Calculated properties

| Compound | Space group | System | Functional | Remark | Atomic volume [A^3/atom] | measured |
|---|---|---|---|---|---|---|
| Ga2V2Y | I4/mmm | - | GAM | - | 18 | - |
| Co5Ti | Amm2 | - | PET-OMat-S (machine-learned potential) | - | 11 | - |
| HfPb2GeO8 | Immm | - | PET-MAD-S 1.6+D3(BJ) (machine-learned potential) | - | 12 | - |
| BaMgB2O5 | C2 | - | HSE06 hybrid DFT | - | 13 | - |
| BrCd3I2P | Pm | - | DFT (PBEsol) | - | 34 | - |
| BaRh2GeAs | I4mm | +3% biaxial strain in the (001) plane | DFT (PBEsol) | - | 21 | - |
| ClOYb | R-3m | - | HSE06+D3(BJ) | - | 18 | - |
| CaIn2O6Sn | R3 | pressure: 12 GPa | PET-OMat-S (machine-learned potential) | - | 13 | - |
| BiSeO | I4/mmm | - | DFT (PBEsol) | - | 20 | - |
| Ni4CuAgAl2 | Cmmm | - | EAM (force field) | doubtful: it relaxed to a cell whose proportions differ from the given one's by over 8% | 14 | - |
| AlGeNi2 | P4/mmm | - | r2SCAN+rVV10 | - | 12 | - |
| cubic CaO3Sn | - | - | HSE06 hybrid DFT | - | 13 | volume = 10.97 Å³/atom (diffraction) |
| Al4GeSb2Te | I-42m | - | HISS+SOC | - | 28 | - |
| Co2Ge2Ni | P3m1 | - | PET-OMat-S (machine-learned potential) | - | 13 | - |
| MoPdTa2 | P4/mmm | - | PET-MAD-S 1.6 (machine-learned potential) | - | 17 | - |
| K2PtS2 | Cmc21 | pressure: 2 GPa | DFT (PBEsol) | - | 23 | K2PtS2 (Immm) at ambient pressure: volume = 23.82 Å³/atom (diffraction) |